Simulation summary

Task: estimate the DFT-HSE06 result for Sc2Co4MgZn [Amm2, no. 38].
Answer: atomic volume 13.5 Å^3/atom

Q: What does rev-vdW-DF2 give for MnMoIr6 [P-6m2, no. 187] (all spins aligned parallel)?
A: The maximum local spin moment is 2.571 μ_B.

Q: What does DFT-r2SCAN give for CaBi2SnO6 [P-6m2, no. 187]?
A: The atomic volume is 15.7 Å^3/atom.

Q: What does DD-RSH-CAM give for Mg6TiS8 [Fm-3m, no. 225]?
A: The calculated direct gap Eg,dir is 3.132 eV and the median optical transition energy is 8.386 eV.

Task: estimate the DFT-r2SCAN result for CdRuNi2C [P4/mmm, no. 123] (uniaxially strained by +4.5% along [100]).
Answer: D(E) averaged from about 0.2 eV below to about 0.2 eV above EF 0.415 states/eV per atom, strain energy Es 16.41 meV atom⁻¹ and applied uniaxial stress (σ > 0 for tension) 9.361 GPa

Task: estimate the rVV10 result for InAl3STe5 [Cm, no. 8] (under an applied pressure of 1.5 GPa).
Answer: hole effective mass (harmonic mean over directions) 0.507 m_0

Task: estimate the MACE-MPA-0 (machine-learned potential) result for Ba4Ga3Si [Pmm2, no. 25].
Answer: formation enthalpy -0.38 eV/atom

Task: estimate the rVV10 result for C8H6S2 [P21/c].
Answer: average electron effective mass 2.66 m_0

Q: What does SevenNet-0 (machine-learned potential) give for Ti3Cu [Pm-3m, no. 221] ((110) biaxial strain, ε = +1%)?
A: The atomic volume is 15.8 Å^3/atom.
Experimentally, unstrained Ti3Cu (P4/mmm) has a volume of 15.53 Å³/atom (diffraction).

Q: What does HISS give for Pt8Zr [I4/mmm, no. 139]?
A: The calculated bandgap is 0.00 eV.

Q: What does DFT-PBEsol give for CdAl2O4 [Imma, no. 74] (+4.5% biaxial strain parallel to (001), zero out-of-plane strain)?
A: The hole effective mass (harmonic mean over directions) is 1.135 m_0, the strain energy Es is 46.73 meV atom⁻¹ and the average in-plane stress (tensile positive) is 14.12 GPa.

Task: estimate the DFT-PBEsol result for ordered Ga0.8Al0.2Sb [Cm, no. 8] (+1.6% biaxial strain parallel to (11-20), zero out-of-plane strain).
Answer: strain energy Es 5.214 meV atom⁻¹ and average in-plane stress (tensile positive) 1.855 GPa

Q: What does DFT-r2SCAN give for Ta6CrOsRu4 [Immm]?
A: The formation enthalpy is -0.33 eV/atom.

Task: estimate the SCAN result for Ga2AsBi [I-42d, no. 122].
Answer: atomic volume 26.9 Å^3/atom

Task: estimate the DFT-PBEsol result for VTiTaGe3 [Imm2, no. 44].
Answer: atomic volume 16.6 Å^3/atom

Task: estimate the OFR2 result for Nb2InO6 [C2/m, no. 12] (under an applied pressure of 16 GPa).
Answer: D(E) averaged from about 0.2 eV below to about 0.2 eV above EF 0.590 states/eV per atom